{"compound": "CsKPdPo2", "space_group": "Pmmn", "method": "r2SCAN", "volume per atom [A^3/atom]": 38}
{"compound": "HfFe4Sn", "space_group": "F-43m", "method": "r2SCAN", "net spin moment [Bohr magnetons per atom]": 1.6}
{"compound": "NaCuMnS2", "space_group": "Fdd2", "method": "r2SCAN", "volume per atom [A^3/atom]": 19}
{"compound": "EuSiF6", "space_group": "P42/mcm", "method": "r²SCAN+U, with Eu²⁺ and U = 5 eV", "bottom of the unoccupied 4f states (r2SCAN+U) [eV]": 15.0, "uppermost filled 4f level position calculated with r2SCAN + Hubbard U [eV]": 4.0}
{"compound": "K2FeAuI6", "space_group": "P21/c", "method": "a learned potential, on a structure that the potential relaxed and DFT didn't", "MLIP-relaxed volume (no DFT relaxation) [A^3/atom]": 36.22, "formation energy from a machine-learning potential on its own relaxed structure without DFT relaxation [eV/atom]": -0.740, "MLIP energy above competing phases (MLIP-relaxed structure, no DFT relaxation) [meV per atom]": 79}
{"compound": "alpha-UOF4", "method": "HSE06", "calculated band gap Eg [eV]": 4.8}
{"compound": "Sr3SmZr4F25", "space_group": "Cm", "method": "PBE0", "volume per atom [A^3/atom]": 20}
{"compound": "CsTlBr3", "space_group": "Fm-3m", "method": "r²SCAN+rVV10", "calculated Eg (direct) [eV]": 1.07}
{"compound": "MnRuO4", "space_group": "I41md", "method": "r2SCAN", "largest local moment [μ_B]": 2.47, "spontaneous magnetization [T]": 0.00, "Fermi-level spin polarization magnitude [%]": 0.0}
{"compound": "RbFe2O4", "space_group": "P6322", "method": "r2SCAN", "largest local moment [μ_B]": 3.12, "spontaneous magnetization [T]": 0.00, "min(E_non-FM) − EFM [meV per magnetic atom]": -320}
{"compound": "Eu2RhPd", "space_group": "Amm2", "method": "PBE", "net spin moment [Bohr magnetons per atom]": 3.3}
{"compound": "TmPt4Hg", "space_group": "F-43m", "method": "the Hubbard-I limit (on PBEsol, with multiplets scaled to measurement)", "f-ion valence in the Hubbard-I approximation": 3, "valence-band-to-f charge-transfer energy in the Hubbard-I approximation [eV]": 2.1}
{"compound": "CsPH2", "space_group": "Amm2", "method": "G0W0@r²SCAN", "calculated difference between the direct and fundamental G0W0 band gaps without excitonic effects [eV]": 0.30}
{"compound": "ScAsO4·2H2O", "space_group": "P21/c", "method": "DD-r²SCANH with spin-orbit coupling", "calculated band gap Eg [eV]": 8.8}
{"compound": "LiFe2SbO6", "space_group": "Pmn21", "method": "r2SCAN", "largest local moment [μ_B]": 3.83, "spontaneous magnetization [T]": 0.00, "min(E_non-FM) − EFM [meV per magnetic atom]": -174}
{"compound": "Hf4HgF2", "space_group": "P-3m1", "method": "r²SCAN+rVV10", "net spin moment [Bohr magnetons per atom]": 0.0}
{"compound": "KCl3", "space_group": "P4/mmm", "method": "r2SCAN", "volume per atom [A^3/atom]": 37}
{"compound": "OsOF3", "space_group": "I4/m", "method": "r²SCAN+rVV10", "largest local moment [μ_B]": 0.95, "spontaneous magnetization [T]": 0.00, "min(E_non-FM) − EFM [meV per magnetic atom]": -197}
{"compound": "Tl7Sb6S13", "space_group": "R-3", "method": "r²SCAN+rVV10", "net spin moment [Bohr magnetons per atom]": 0.0}
{"compound": "Nb3PdH3", "space_group": "P4/mmm", "method": "r2SCAN", "volume per atom [A^3/atom]": 11}
{"compound": "AlOCl", "space_group": "Pca21", "method": "r²SCAN+rVV10", "net spin moment [Bohr magnetons per atom]": 0.0}
{"compound": "Rb5Mn6F17", "space_group": "Cmmm", "method": "r²SCAN+U", "volume per atom [A^3/atom]": 15}
{"compound": "TiS3", "space_group": "P21/m", "method": "r²SCAN+rVV10", "net spin moment [Bohr magnetons per atom]": 0.0}
{"compound": "YMnGe", "space_group": "P4/nmm", "method": "r2SCAN", "volume per atom [A^3/atom]": 20, "measured": "YMnGe (Pnma): volume 19.69 Å³/atom (diffraction)"}
{"compound": "zircon-type TaBO4", "method": "HSE06", "calculated band gap Eg [eV]": 5.3}
{"compound": "TiCoSi", "space_group": "Pnma", "system": "no spin", "method": "r2SCAN", "ΔHf [eV/atom]": -0.8}
{"compound": "CaMoO3", "space_group": "Pnma", "system": "double counting: following, kelvin: 600", "method": "PBEsol+DMFT at 600 K", "smaller of the magnetic-ion shares of the valence and conduction band edge states in DMFT, taken as 0 when no gap exists or a wide band sets it [%]": 0.0}
{"compound": "Y3Cu3As4", "space_group": "R-3m", "method": "r²SCAN+rVV10", "calculated band gap Eg [eV]": 0.0}
{"compound": "Eu3W2N7", "space_group": "I4/mmm", "method": "PBE", "volume per atom [A^3/atom]": 13}
{"compound": "YAsSe", "space_group": "P4/nmm", "method": "r2SCAN", "net spin moment [Bohr magnetons per atom]": 0.0}
{"compound": "(H2SO4)2(N3S4)(HSO4)", "space_group": "P1", "method": "r²SCAN+D4", "ΔHf [eV/atom]": -0.8}
{"compound": "K5As2O4(N3)3", "space_group": "P1", "method": "r²SCAN+rVV10", "volume per atom [A^3/atom]": 17}